Simulation summary

PBE+U gives Sr2NiGaO5 (Ima2) a mean atomic volume of 13.8 A^3/atom.

In experiments on unstrained InP (zinc blende (B3), F-43m), the highest zone-centre phonon is 306.9 cm⁻¹ (confocal micro-Raman). GFN1-xTB (tight binding) gives InP (-2% biaxial strain in the (001) plane) (remark: without LO-TO splitting) a highest phonon wavenumber at q = 0 (without LO–TO splitting) of 344 cm^-1.

vdW-DF-cx predicts that SnSTe (P3m1, trigonal) has a N(E) within ~0.4 eV of EF of 0.403 states/eV per atom.

When unstrained Lu2MnS4 (Fd-3m) is measured, the volume is 23.26 Å³/atom (diffraction). PBEsol predicts that spinel Lu2MnS4 (+1.5% uniaxial strain along [110]) has a mean atomic volume of 22.3 A^3/atom.

PET-OMat-S (machine-learned potential) predicts that WMo2 (P-3m1) (+1.2% biaxial strain in the (0001) plane) (remark: without LO-TO splitting) has a highest phonon wavenumber at q = 0 (without LO–TO splitting) of 223 cm^-1.

MACE-MPA-0 (machine-learned potential) predicts that B2 NiMn (Pm-3m, cubic) (on the lattice of NiGa) has a bulk modulus K of 169 GPa.

PET-MAD-S 1.6 (machine-learned potential) predicts that Au3CuSn4 (P-3m1, trigonal) (+1.6% uniaxial strain along [1-100]) has a mean atomic volume of 21.9 A^3/atom.

MACE-MPA-0 (machine-learned potential) gives TiNiCuAl (P4mm, tetragonal) a mean atomic volume of 13.4 A^3/atom.

PBE predicts that YSi2NbO8 (I-4m2, tetragonal) has a static dielectric constant κ of 15.3.

r2SCAN predicts that GeSi3C3Sn (P3m1) (at 6 GPa) has a N(E) within ~0.2 eV of EF of 0.132 states/eV per atom.

r2SCAN+D4 gives Rb6ClBr5 (C2/m, monoclinic) (-0.5% biaxial strain in the (100) plane) a computed E_gap of 4.92 eV.

PBE gives Mn4Co8Ga3Ge (R-3m, rhombohedral) a computed Eg sampled on the k-grid (possibly larger than the full-zone gap, set to 0 when less than 0.1 eV) of 0.00 eV.